Calculated properties

| Formula | Symmetry | System | Method | Remark | Result | measured |
|---|---|---|---|---|---|---|
| orthorhombic HfZrNb2N4 | Pmm2, orthorhombic | - | LDA | doubtful: it includes the strain energy of another functional's geometry | ΔE_mix vs. P3m1 ZrNbN2 and P3m1 HfNbN2 0.289 meV atom⁻¹ | - |
| orthorhombic In3GaP4 | Amm2, orthorhombic | - | HSE06 | - | theoretical band gap 1.44 eV | In0.75Ga0.25P (P63mc): band gap = 1.6 eV (nanostructure, 10 K, photoluminescence assigned to band-to-band emission) |
| TiAs | P63/mmc | (11-20) surface, 9.0 Å film | PBEsol | - | work function Φ 4.27 eV | - |
| Au3MgZn2 | P-3m1 | - | r²SCAN+D4 | - | volume 16.1 Å3/atom | - |